First-principles data

| crystal | symmetry | case | method | remark | result | expt. |
|---|---|---|---|---|---|---|
| TiTaW2 | Cmm2 | - | LDA | without LO-TO splitting | top zone-centre optical mode 229 cm^-1 | - |
| monoclinic CdMgO6Zn4 | Cm | (010) surface, film 5.0 angstroms in thickness | PBE | - | γ_surf 0.87 J m-2 | - |
| rhombohedral bismuth telluride | R-3m | sheet, 2-layer stack | PBE | - | ionization potential 4.92 eV | Bi2Te3 (R-3m): ionisation energy = 5.3 eV (photoemission threshold) |
| PbSi5C6 | P3m1 | neutral Pb-on-Si antisite (site 5 of 5), 36-atom cell | PBE | - | calculated widest gap in the density of states around EF 0.357 eV; calculated HOMO-LUMO gap 0.357 eV | - |
| Ag4SO | P-43m | - | SevenNet-l3i5+D3(BJ) (machine-learned potential) | - | highest Γ-point phonon frequency of the simulation cell 446.0 cm^-1; formation energy referenced to the Pn-3m phases of Ag2O and Ag2S 40.77 meV/atom | - |
| high-temperature clinoenstatite (MgSiO3) | C2/c | (001) surface, 4.9 Å film | HSE06@PBE | - | ionization potential 7.09 eV | - |
| C54 titanium digermanide | - | (001) surface, film 6.5 angstroms in thickness | PET-OMat-S (machine-learned potential) | - | γ_surf 1.35 J m-2 | - |
| pyrargyrite silver thioantimonite | R3c | substitutional Si impurity at the Sb site, on 1 of 4 sublattice sites | PBE | doubtful: it includes the strain energy of another functional's geometry | substitutional energy 0.33 eV | - |
| rhombohedral zirconium nitride chloride | R-3m | sheet, 2-layer stack | r²SCAN | - | calculated lowest direct band-gap energy E_dir 2.464 eV | bulk ZrNCl (R-3m): smallest direct gap = 3.4 eV (at an unstated temperature, by optical absorption) |
| layered hexagonal aluminum nitride | - | substitutional C impurity at the N site, on 1 of 24 sublattice sites | PBEsol | - | a 3.302 angstrom; c lattice constant 4.170 angstrom; ⟨dNN⟩ (dopant site, 5-fold coordination) 1.996 angstrom; ΔV_atom/V_atom 0.783 % | - |
| orthorhombic silicon disulfide | Ibam | substitutional In impurity at the Si site, on 1 of 16 sublattice sites | PBE+D3(BJ) | - | substitutional energy 2.17 eV | - |
| monoclinic ordered Hf0.25Ti0.75O2 | Cm | neutral vacancy on the O sublattice (site 1 of 8), supercell of 36 atoms | PBEsol | - | mean outward relaxation of the nearest neighbours around the defect 0.232 angstrom; maximum change in position of a host atom 0.426 angstrom | - |
| SiSn | Pmm2 | (100) surface, 6.4 Å film, hydrogen-capped | LDA | - | ionization potential 4.71 eV | - |
| ilmenite cobalt titanate | - | (0001) surface, film 13.8 angstroms in thickness | PBEsol | - | magnetic moment 0.60 μB per atom | - |
| orthorhombic CoFe | Cmmm | - | LDA (VWN) | - | N(E) within ~0.2 eV of EF 1.024 states/eV per atom; average vF 3.206 10⁵ m/s; spin polarization near the Fermi level -61.03 %; highest spin magnetic moment among all atomic sites 2.477 μ_B | CoFe (Pm-3m): ordered moment = 2.9 μB (for Fe) |
| trigonal Al2InO6Sc | P-3m1 | substitutional Ge impurity at the Al site, on 1 of 6 sublattice sites | PBEsol | - | a 3.270 angstrom; c lattice constant 11.73 angstrom; ⟨dNN⟩ (dopant site, 5-fold coordination) 1.944 angstrom; ΔV_atom/V_atom 2.144 % | - |
| monoclinic AlLaO8Ta2 | Cm | - | MACE-MPA-0 (machine-learned potential) | - | ΔHf -3.09 eV/atom | - |
| hexagonal O2RbSc | P63/mmc | ε_biaxial = -4.5%, strain plane (0001) | HSE06 | - | calculated widest gap in the density of states around EF 4.964 eV; calculated HOMO-LUMO gap 4.964 eV | - |
| hexagonal indium nitride | - | substitutional S impurity at the N site, on 1 of 18 sublattice sites | SevenNet-l3i5 (machine-learned potential) | - | substitutional energy -0.75 eV | - |
| tetragonal NNbTa | P4/nmm | (100) surface, film 7.8 angstroms in thickness | LDA | - | N(E) within ~0.2 eV of EF 0.762 states/eV per atom | - |
| rhombohedral ordered Cd0.5Zn0.5O | R3m | substitutional As impurity at the O site (next to 3 Cd and 1 Zn), on 1 of 14 sublattice sites | PBE | - | substitutional energy 4.34 eV | - |
| InN3Sc2 | - | (10-10) film, around 11 Å thick, {211} surface in the parent cubic setting, substitutional Sb on the outermost N sites | PBE | - | average nearest-neighbor distance 2.242 angstrom; z_max − z_min of the atomic positions 13.46 angstrom; distance from a substituted site to the nearest host atom in the film 2.910 angstrom | - |
| tetragonal rutile vanadium dioxide | - | - | AM05 | - | magnetic moment 0.33 μB per atom | - |
| orthorhombic ordered WS1.5Se0.5 | Pmn21 | sheet, 1L | rev-vdW-DF2 | - | hole eff. mass (directional harmonic avg.) 0.444 m_0 | - |
| fluorite-type CoSi2 | Fm-3m | (111) surface, 9.3 Å film | PBE | - | average nearest-neighbor distance 2.314 angstrom; film thickness (nucleus to nucleus) 7.695 angstrom; minimum nearest-neighbour distance 2.298 angstrom | - |
| AlGa3As3P | R3m | - | PBEsol | doubtful | orientationally averaged electronic relative permittivity εr,∞ 12.03; zero-frequency electronic refractive index (directional average) 3.468 | - |
| hexagonal Pt2Sn3 | P63/mmc | (0001) surface, film 19.5 angstroms in thickness | PW91 | - | WF 3.91 eV | - |
| OsRuAs4 | P2/m | (110) surface, 10.6 Å film | r²SCAN | - | calculated band gap 0.00 eV | - |
| monoclinic ordered In0.4Al0.6Sb | Cm | - | HSE06 | - | calculated widest gap in the density of states around EF 1.035 eV; calculated HOMO-LUMO gap 1.035 eV | - |
| Nowotny–Juza lithium zinc phosphide | - | - | RPBE | - | hole eff. mass (directional harmonic avg.) 0.223 m_0 | - |
| MgO | Fm-3m | (110) surface, 10.5 Å film | HSE06@PBE | - | electron affinity (EA) 2.38 eV | MgO (Fm-3m): electron affinity = 1 eV |
| Cs2GeF6 | Fm-3m | - | PBE | - | ΔHf -2.77 eV/atom | - |